First-principles data

EuIrGe3 (space group I4mm) by BLYP => lattice constant a 4.570 Å, lattice constant c 10.312 Å; vs measured: a = 4.43, c = 10.041 Å (tetragonal BaNiSn3-type, powder XRD)
Ga1 Mo4 S8 (space group No. 216) by B3LYP => lattice constant a 9.923 Å; vs measured: a = 9.74 Å (diffraction)